| Crystal | Symmetry | experiment | Theory | Remark | Result |
|---|---|---|---|---|---|
| Ba2IBrF2 | P4mm | - | DFT (r2SCAN) | - | energy of formation -3.31 eV per atom |
| rhombohedral CsGeCl3 | R3m | - | rev-vdW-DF2 | - | energy of formation -1.53 eV per atom |
| VO2(M1) | P21/c | Curie-Weiss temperature = -720 K | r2SCAN+U fit to orders | - | magnon bandwidth by the fit to orders 259 meV; Curie-Weiss temperature by the fit to orders 295 K; spin-wave stiffness by the fit to orders 278 meV Å² |
| La2Lu2IrAu3 | Pm | - | DFT (r2SCAN) | - | energy of formation -0.90 eV per atom |
| CsCr2F6 | Pnma | - | r2SCAN+U | - | computed band gap 0.46 eV |
| ZrSe4 | Cmmm | - | HSE06+D3 | - | volume 21.6 Å³ per atom |
| HfTaSi3Cl | Cmcm | - | r2SCAN+rVV10 | - | density 7.90 g/cm³; cohesive energy 5.77 eV/atom; states at Fermi level 0.344 per eV per atom |
| Rb3Au7 | Cmmm | volume = 26.89 Å³/atom (diffraction) | DFT (PBE) | - | volume 28.6 Å³ per atom |
| YCo5 | P6/mmm | - | DFT (r2SCAN) | - | energy of formation -0.07 eV per atom |
| ScTaRu2 | Fm-3m | - | DFT (r2SCAN) | - | energy of formation -0.68 eV per atom |
| CaFe12 | I4/mmm | - | DFT (r2SCAN) | - | density 6.83 g/cm³; energy above competing phases 136 meV/atom; cohesive energy 4.33 eV/atom; states at Fermi level 0.74 per eV per atom |
| GdAu4In3 | Im-3m | - | DFT (PBE) | - | energy of formation -0.36 eV per atom |
| Ba3MgBi2 | I4/mmm | - | DFT (PBE) | - | energy of formation -0.67 eV per atom |
| Sr2CuO2Cl2 | I4/mmm | ordered moment = 0.34 μB (for Cu, neutron scattering) | r2SCAN+rVV10 | - | largest atomic moment 0.50 μB; magnetisation 0.00 T; lead of parallel spins over the best other order -78 meV per magnetic atom |
| La2OsI2 | R-3m | - | DFT (PBE) | - | density 6.29 g/cm³; energy above competing phases 217 meV/atom; cohesive energy 4.69 eV/atom |
| Na3Mn2O5 | P-1 | - | r2SCAN+U | the magnetic order is undecided | largest atomic moment 3.41 μB; magnetisation 0.79 T; lead of parallel spins over the best other order 0.0 meV per magnetic atom |